Within r²SCAN, InScAg₂S₄ (I4̄) (at 300 kelvin) is found to have a lattice thermal conductivity along the a axis of 0.62 W/m-K, a κL along b of 0.62 W/m-K and a κL along c of 0.54 W/m-K.
SnCa₄S₅ (I4) (at 600 kelvin) was studied in r²SCAN, where its lattice thermal conductivity equals 2.4 W/m-K, its lattice contribution to thermal conductivity in the isotopically pure limit equals 2.4 W/m-K, its lattice thermal conductivity at a crystallite size of 100 nm equals 1.9 W/m-K, its lattice contribution to the thermal diffusivity equals 1.4 mm²/s, its ρc_v equals 1.73 MJ/(m³ K) and its heat-capacity-weighted anharmonic phonon linewidth as a percentage of frequency equals 4.9.
Mo₃Te₄ (R3̄) (at 300 kelvin) was studied in r²SCAN (remark: metallic, and in good metals electrons carry most of the heat; the lattice part leaves out scattering by electrons, so may be too high), where its lattice thermal conductivity along the a axis equals 4.8 W/m-K, its κL along b equals 4.8 W/m-K and its κL along c equals 4.7 W/m-K.
Within r²SCAN, fergusonite holmium orthoniobate (at 300 kelvin) is found to have a lattice thermal conductivity along the a axis of 5.5 W/m-K, a κL along b of 4.2 W/m-K and a κL along c of 5.5 W/m-K.
Within r²SCAN, Cu4TiTe4 (I-42m) (at 300 K) is found to have a lattice thermal conductivity along the a axis of 4.0 W/m-K, a κL along b of 4.0 W/m-K and a κL along c of 3.4 W/m-K.
Within r²SCAN, CuMg₂P₂O₈ (P1̄) (at 300 kelvin) is found to have a lattice thermal conductivity of 12 W/m-K, a lattice contribution to thermal conductivity in the isotopically pure limit of 12 W/m-K, a lattice thermal conductivity at a crystallite size of 100 nm of 7.7 W/m-K, a lattice contribution to the thermal diffusivity of 5.0 mm²/s, a ρc_v of 2.45 MJ/(m³ K) and a heat-capacity-weighted anharmonic phonon linewidth as a percentage of frequency of 1.2.
Within r²SCAN, LaY3V4O16 (C222) (at 600 K) is found to have a lattice thermal conductivity along the a axis of 3.9 W/m-K, a κL along b of 2.8 W/m-K and a κL along c of 2.8 W/m-K.
YGd₇O₁₂ (I2₁2₁2₁) (at 300 kelvin) was studied in r²SCAN, where its lattice thermal conductivity equals 9.1 W/m-K, its lattice contribution to thermal conductivity in the isotopically pure limit equals 9.2 W/m-K, its lattice thermal conductivity at a crystallite size of 100 nm equals 4.2 W/m-K, its lattice contribution to the thermal diffusivity equals 4.2 mm²/s, its ρc_v equals 2.20 MJ/(m³ K) and its heat-capacity-weighted anharmonic phonon linewidth as a percentage of frequency equals 1.5.
krieselite (Al₂GeO₄F₂) (at 300 kelvin) was studied in r²SCAN, where its lattice thermal conductivity along the a axis equals 22 W/m-K, its κL along b equals 21 W/m-K and its κL along c equals 22 W/m-K.
Within r²SCAN, wülfingite (zinc dihydroxide) (at 300 kelvin) is found to have a lattice thermal conductivity along the a axis of 5.5 W/m-K, a κL along b of 5.9 W/m-K and a κL along c of 6.5 W/m-K.
Within r²SCAN+rVV10, AgZn2InTe4 (I-42m) (at 300 K) is found to have a lattice thermal conductivity of 3.6 W/m-K, a lattice contribution to thermal conductivity in the isotopically pure limit of 3.6 W/m-K, a lattice thermal conductivity at a crystallite size of 100 nm of 1.9 W/m-K, a lattice contribution to the thermal diffusivity of 2.7 mm²/s, a ρc_v of 1.31 MJ/(m³ K) and a heat-capacity-weighted anharmonic phonon linewidth as a percentage of frequency of 1.8.
monoclinic double perovskite HoSr₂SbO₆ (at 300 kelvin) was studied in r²SCAN, where its lattice thermal conductivity equals 3.5 W/m-K, its lattice contribution to thermal conductivity in the isotopically pure limit equals 3.5 W/m-K, its lattice thermal conductivity at a crystallite size of 100 nm equals 2.5 W/m-K, its lattice contribution to the thermal diffusivity equals 1.5 mm²/s, its ρc_v equals 2.40 MJ/(m³ K) and its heat-capacity-weighted anharmonic phonon linewidth as a percentage of frequency equals 2.5.
Within r²SCAN, CuAl2AsSe2 (I-4m2) (at 600 K) is found to have a lattice thermal conductivity along the a axis of 4.3 W/m-K, a κL along b of 4.3 W/m-K and a κL along c of 2.2 W/m-K.
NiSrOS (P4/nmm) (at 300 kelvin) was studied in r²SCAN, where its lattice thermal conductivity equals 5.6 W/m-K, its lattice contribution to thermal conductivity in the isotopically pure limit equals 5.6 W/m-K, its lattice thermal conductivity at a crystallite size of 100 nm equals 4.6 W/m-K, its lattice contribution to the thermal diffusivity equals 2.6 mm²/s, its ρc_v equals 2.17 MJ/(m³ K) and its heat-capacity-weighted anharmonic phonon linewidth as a percentage of frequency equals 4.3.
Within r²SCAN, monoclinic AlNbO4 (C2/m) (at 300 K) is found to have a lattice thermal conductivity along the a axis of 10 W/m-K, a κL along b of 15 W/m-K and a κL along c of 11 W/m-K. Measurements on it find a thermal conductivity of 2 W/(m K) (polycrystal, 90.6% dense, 298 K, laser flash with DSC heat capacity).
Within r²SCAN+rVV10, CdI2-type SiS2 (P-3m1) (at 300 K) is found to have a lattice thermal conductivity along the a axis of 36 W/m-K, a κL along b of 36 W/m-K and a κL along c of 2.9 W/m-K.